Computed values

Calculations on AlB2-type ScB2 (P6/mmm) (+1% uniaxial strain along [11-20]) with GGA-PBEsol (remark: without LO-TO splitting) yield a highest Γ-point phonon frequency of 766 cm-1.

Calculations on hexagonal Ga₂AlP₃ (P6₃mc) with r²SCAN (remark: doubtful: it includes the strain energy of another functional's geometry) yield a ΔE relative to the P3m1 ordered structure (33% unlike pairs) of 0.053 meV atom⁻¹.

Calculations on trigonal Bi₄Nb₂Te₅Se (P3m1) with PBE+D3(BJ) yield an electronic density of states near the Fermi level (within about 0.4 eV) of 0.607 states/eV per atom.

Calculations on BaGdSi4 (Immm) (-1% biaxial strain in the (010) plane) with SevenNet-0 (machine-learned potential) (remark: doubtful: it relaxed to a cell whose proportions differ from the given one's by over 8%) yield an atomic volume of 22.4 Å^3/atom.

Calculations on a two-dimensional structure of Cr₂PbGeI₂ (ε_biax = +1% in plane) with GGA-PBEsol (remark: doubtful) yield an electronic density of states near the Fermi level (within about 0.2 eV) of 0.418 states/eV per atom and a DOS spin polarization near EF of 65.77 %.

With MACE-MPA-0 (machine-learned potential), we obtain for MgNiO2 (P-3m1) an isotropic shear modulus μ (Hill approximation) of 105.6 GPa, an aggregate Young's modulus Y (VRH) of 262.1 GPa, an ω_max(Γ) of the simulation cell of 570.3 cm-1, an energy difference ΔE with respect to the P3m1 ordered configuration of -2.667 meV atom⁻¹, a νH of 0.241 and a polycrystalline longitudinal elastic wave velocity vl of 7.919 km/s.

Calculations on Ti4TeSe3 (P-6m2) with GGA-PBEsol yield an electronic density of states near the Fermi level (within about 0.2 eV) of 0.651 states/eV per atom.

Calculations on copper aluminate spinel with LDA yield an electronic density of states near the Fermi level (within about 0.4 eV) of 0.528 states/eV per atom, a DOS spin polarization near EF of -53.84 % and a maximum site-projected spin moment of 0.602 μB.

Experiment gives TiO2 (I41/amd) a smallest direct gap of 3.5 eV (anatase). With GW (G0W0@PBE), we obtain for titanium dioxide (anatase) a calculated smallest direct gap of 3.851 eV.

In the lab, unstrained LuCuSn (P63mc) shows a = 4.464, c = 7.09 Å (powder and single-crystal XRD). Calculations on hexagonal LuCuSn (P6₃mc) (+0.8% biaxial strain parallel to (101̄0)) with r²SCAN yield a unit-cell edge length c of 7.182 Å, a calculated density of 9.548 g/cm^3, an average nearest-neighbor distance of 2.725 Å, a minimum first-shell coordination distance d_min of Sn of 2.669 Å, a longest center-to-vertex distance in the Sn coordination polyhedron of 3.233 Å and a perpendicular strain ε⊥ along the (101̄0) normal of -0.543 %.

With GGA-PBE, we obtain for tetragonal SrCaZr₂O₆ (P4/mmm) (remark: without LO-TO splitting) a highest Γ-point phonon frequency of 776 cm-1.

As measured, Cu (Fm-3m) has a C44 of 75.6 GPa (fcc, single crystal, 298 K). Calculations on Cu (Fm-3m) with GGA-PBEsol yield an elastic stiffness coefficient c44 of 92.12 GPa.